DFT results

formula & space group & functional & mean atomic volume [A^3/atom] & measured \\
\hline
orthorhombic Zn2ICl3 & Pmm2 & r²SCAN+rVV10 & 26.4 & - \\
monoclinic EuSO4Cl & P21/c & r2SCAN & 15.1 & - \\
Mg4RhIrIn2 & P-6m2 & r2SCAN & 19.2 & - \\
orthorhombic MnCuBi2Se5 & Cmc21 & r²SCAN+rVV10 & 23.8 & - \\
orthorhombic CdCuRbSe2 & Cmme & r²SCAN+rVV10 & 27.1 & - \\
tetragonal RuTiZr & P4/nmm & r2SCAN & 17.1 & - \\
monoclinic SnCuLiS3 & P21/m & r2SCAN & 19.4 & - \\
orthorhombic EuBaNaSi3O9 & P212121 & r2SCAN & 13.6 & volume = 13.52 Å³/atom (293 K, diffraction) \\